compound & space group & case & functional & remark & result & measured \\
\hline
In2BP3 & I-4m2 & - & DFT-PBEsol & doubtful & mean electron mass 0.29 m_e & - \\
Pb2 Pd1 Pt2 & R$\bar{3}$m & - & PET-OMat-S (machine-learned potential) & - & volume 21.7 Å³/atom & - \\
Cu2 Hg1 S4 Sn1 & I$\bar{4}$2m & under biaxial strain of +0.75% in the (001) plane & MACE-MPA-0 (machine-learned potential) & - & volume 22.0 Å³/atom & - \\
Cd1 Hg5 Se2 Te4 & C2 & - & Stillinger-Weber (force field) & - & transverse speed of sound in a polycrystal 1.465 km/s; elastic Debye temperature 154.5 K & - \\
Al1 Cu4 Ta1 & F$\bar{4}$3m & - & HISS & - & lowest optical phonon at the zone centre (negative if imaginary) 67.53 cm⁻¹ & - \\
MnGa2S2Se2 & P1 & - & SevenNet-l3i5 (machine-learned potential) & - & lowest optical phonon at the zone centre (negative if imaginary) 76.30 cm⁻¹ & - \\
La1 Pd1 Sb1 & F$\bar{4}$3m & - & PET-OMat-S (machine-learned potential) & - & volume 26.8 Å³/atom & - \\
WV2C3 & Cm & - & optB88-vdW & doubtful: it includes the strain energy of another functional's geometry & energy of formation -0.23 eV/atom & - \\
Al2 Pd1 & Fm$\bar{3}$m & - & DFT-HSE06 & - & density of states within about 0.2 eV of the Fermi level 0.319 states/eV per atom; mean Fermi velocity 12.89 10⁵ m/s & - \\
Nb5 Pt1 & Cmmm & - & MACE-MPA-0 (machine-learned potential) & - & energy of formation -0.26 eV/atom & - \\
Al1 Ir1 Ti1 Zn1 & F$\bar{4}$3m & - & MS0 & doubtful: the gap is so narrow that the bands may be inverted & hole mass (harmonic mean over directions) 0.574 m_e & - \\
Al1 Lu1 Zn1 & Imma & - & PET-OMAD-S (machine-learned potential) & without LO-TO splitting & top optical phonon 368 cm-1 & - \\
M'-type GdTaO$_{4}$ & - & under biaxial strain of +1% in the (001) plane & TASK & - & net moment 1.17 μB/atom & unstrained GdTaO4 (C2/c): saturation moment per atom 1.147 μB (powder, saturating magnetisation at 2 K and 9 T) \\
2H-WS2 & P63/mmc & at 6 GPa & r²SCAN+D3(BJ) & - & lowest optical phonon at the zone centre (negative if imaginary) 40.60 cm⁻¹; mean lattice thermal conductivity at 300 K 144.7 W/(m K); lattice thermal conductivity across the c axis at 300 K 209.4 W/(m K); lattice thermal conductivity along the c axis at 300 K 15.28 W/(m K); mean lattice thermal conductivity at 300 K with a single isotope of each element 210.2 W/(m K) & WS2 (P63/mmc) at ambient pressure: thermal conductivity 53 W/(m K) (bilayer), thermal conductivity 124 W/(m K) (in the basal plane, 295 K), thermal conductivity 2.9 W/(m K) (along c, 295 K, frequency-domain thermoreflectance) \\
Ga1 Mg5 & R32 & - & DFT-r2SCAN & - & density of states within about 0.2 eV of the Fermi level 0.377 states/eV per atom; Drude plasma energy (mean over directions) 6.183 eV; Drude plasma energy (in the basal plane) 5.889 eV; Drude plasma energy (along c) 6.734 eV; resistivity times mean free path, ρλ (mean over directions) 12.73 10⁻¹⁶ Ω m²; resistivity times mean free path, ρλ (in the basal plane) 13.93 10⁻¹⁶ Ω m² & - \\
Mg5 S2 Te4 Zn1 & Cm & - & PET-OMat-S+D3(BJ) (machine-learned potential) & - & energy of formation -0.91 eV/atom & - \\
Hf2 S2 Se4 Zr1 & C2/m & - & rVV10 & - & calculated band gap 0.51 eV & - \\
Sc5Al3N8 & Immm & - & DFT-PBEsol & - & energy of formation -1.67 eV/atom & - \\
C3 Nb1 Si1 Ta1 & P3m1 & - & SCAN+rVV10 & - & volume 12.7 Å³/atom & - \\
Cs2 F4 Ta1 & Fmmm & - & DFT-r2SCAN & - & density of states within about 0.4 eV of the Fermi level 0.767 states/eV per atom; highest zone-centre vibration of the computed cell 430.3 cm⁻¹ & - \\
Cd1 Mg1 S2 & R3m & under biaxial strain of +1.5% in the (0001) plane & mBEEF & - & volume 24.6 Å³/atom & - \\
Mg2La2Li2Si3Ge & C2 & - & vdW-DF-cx & doubtful: it includes the strain energy of another functional's geometry & energy of formation -0.53 eV/atom & - \\
F6 In2 Mo1 Na1 & Fm$\bar{3}$m & - & DFT-PBEsol & - & lowest optical phonon at the zone centre (negative if imaginary) -63.18 cm⁻¹ & - \\
Mg2 O7 Sr1 Zr2 & Imm2 & lattice fixed to that of SrMg$_{2}$Ti$_{2}$O$_{7}$ & DFT-PBEsol & - & lowest optical phonon at the zone centre (negative if imaginary) 79.79 cm⁻¹; mean electronic relative permittivity 4.311; long-wavelength refractive index (mean over directions) 2.076 & - \\
Mo2 Si3 Ti1 & Amm2 & uniaxially strained by -0.75% along [010] & MACE-MPA-0 (machine-learned potential) & without LO-TO splitting & top optical phonon 365 cm-1 & - \\
AgInSTe & I212121 & - & DFT-PBEsol & doubtful: the gap is so narrow that the bands may be crossed or inverted & calculated smallest direct gap 0.141 eV & - \\
L12 TaRh$_{3}$ & Pm$\bar{3}$m & - & PET-OMat-S (machine-learned potential) & - & lowest optical phonon at the zone centre (negative if imaginary) 124.3 cm⁻¹ & - \\
As1 Cd1 La1 O1 & P4/nmm & - & DFT-HSE06 & - & lowest optical phonon at the zone centre (negative if imaginary) 47.63 cm⁻¹ & - \\
CoCu8 & I4/mmm & - & PET-OMat-S (machine-learned potential) & - & energy of formation 0.07 eV/atom & - \\
Mn4 Ni1 Pt3 & P4/mmm & - & AM05 & - & calculated band gap 0.00 eV & - \\
Cd3 Mg1 S3 Se1 & P3m1 & - & DFT-HSE06 & without LO-TO splitting & top optical phonon 324 cm-1 & - \\
Ba1 S1 Sr1 Te1 & R3m & - & PET-MAD-S 1.6 (machine-learned potential) & - & shear modulus (Hill average) 24.11 GPa; Young's modulus (Hill average) 60.15 GPa; elastic constant C11 68.67 GPa; elastic constant C12 22.47 GPa; elastic constant C13 27.53 GPa; elastic constant C33 65.09 GPa & - \\